DFT results

Within GGA-PBEsol, beta-silicon nitride in P63/m, no. 176 is found to have a mean atomic volume of 10.6 Å³/atom. Experimentally, Si3N4 (P63/m) has a volume of 10.42 Å³/atom (diffraction).
Within r²SCAN, rhombohedral YScGa2O6 in R3, no. 146 is found to have a ΔEf of -2.88 eV atom⁻¹.
W2Se3S in Cm was studied in HSE06@PBE, where its calculated smallest valence-to-conduction band gap at the same k-point equals 1.790 eV.
the A-type scandium oxide (0001) surface (11.1 Å slab) was studied in GGA-PBE, where its IP equals 7.06 eV.
A neutral O vacancy (VO) (site 5 of 6) in orthorhombic Ti3ZrO8 in Pmm2, no. 25 (cell size N_atoms = 48) was studied in GGA-PBEsol, where its average displacement of first-nearest-neighbor atoms away from the defect site equals 0.084 angstrom and its maximum displacement of a host atom from its unrelaxed position equals 0.339 angstrom.
The (11-20) surface of CaCuP in P63/mmc (6.1 Å film) was studied in revPBE+D3(BJ), where its conduction band minimum below the vacuum level equals 3.64 eV.
The (11-20) surface of LuGaO3 in R3c (8.1 Å film) was studied in r²SCAN, where its conduction band minimum below the vacuum level equals 3.56 eV.
Within PBEsol+D3(BJ), the orthorhombic Ga3As2Sb (010) surface in Imm2, no. 44 (18.5 Å slab) (remark: doubtful: it includes the strain energy of another functional's geometry) is found to have a surface energy γ of 0.99 J m⁻².
Within GGA-PBEsol, a neutral Pb vacancy (VPb) in cubic perovskite lead metastannate (pure-element reservoirs, 40-atom supercell) is found to have an energy of formation of 4.41 eV.
the L11 PtCu (10-10) surface in R-3m, no. 166 (6.3 Å slab) was studied in BLYP, where its density of states within about 0.2 eV of the Fermi energy equals 0.798 states/eV per atom.
In substituting for Al in Ti5Al2C3 in R-3m (16.7% In) was studied in LDA, where its density of states within about 0.4 eV of the Fermi energy equals 0.347 states/eV per atom.
Within GGA-PBEsol, the gallium nitride (11-20) surface (4.8 Å slab) is found to have an IP of 5.66 eV. As measured, GaN (P63mc) has an ionisation energy of 7.5 eV (p-type; sum of electron affinity and band gap).
rhombohedral lanthanum aluminate was studied in GGA-PBEsol, where its calculated band gap Eg equals 3.94 eV. In experiments on it, the band gap is 5.6 eV (single crystal, optical measurement).
the rhombohedral CdZnO2 (11-20) surface in R3m, no. 160 (3.4 Å slab) was studied in GGA-PBEsol, where its surface energy γ equals 0.78 J m⁻².
Within RPBE, F at the O position (FO) (site 3 of 4) in monoclinic LuScSi2O7 in C2, no. 5 (1/21 substitution) is found to have a net spin magnetisation per cell of 1 μB and a maximum atom-resolved spin moment of 0.364 μB.
Within rev-vdW-DF2, a sheet of BN in P-6m2 (4 layers) is found to have an average nearest-neighbour interatomic distance of 1.450 angstrom, a thickness t measured between outermost atomic centres of 9.844 angstrom and a mean interlayer spacing ⟨d⟩ of 3.281 angstrom.